DFT results

At the PBEsol level, Ag2Te3 [Fdd2] (remark: without LO-TO splitting) shows a top optical phonon of 166 cm-1. At the rVV10 level, C11H12FAtN4O3 [P1] (remark: doubtful: the cell isn't fully relaxed; without LO-TO splitting) shows a top optical phonon of 3545 cm-1. According to r2SCAN, ordered In₀.₇₅Ga₀.₂₅P [Amm2, No. 38] (+0.75% biaxial strain in the (001) plane) (remark: without LO-TO splitting) has a top optical phonon of 343 cm-1. According to PBEsol, Ag₂BaO₃SeSi [Cmm2, No. 35] (remark: without LO-TO splitting) has a top optical phonon of 930 cm-1. According to rVV10, XeC2O4F2 [C2/m] (remark: without LO-TO splitting) has a top optical phonon of 2280 cm-1. According to MACE-MPA-0 (machine-learned potential), Co₂MnNi₅ [Cmmm, No. 65] (remark: without LO-TO splitting) has a top optical phonon of 272 cm-1. At the rVV10 level, phenanthrene (C₁₄H₁₀) (at 6 GPa) (remark: doubtful: the cell isn't fully relaxed; without LO-TO splitting) shows a top optical phonon of 3198 cm-1. When C14H10 (P21) at ambient pressure is measured, the highest zone-centre phonon is 3088 cm⁻¹ (295 K, Raman scattering). According to PET-OMat-S (machine-learned potential), FeGa [Pm-3m, No. 221] (remark: without LO-TO splitting) has a top optical phonon of 251 cm-1.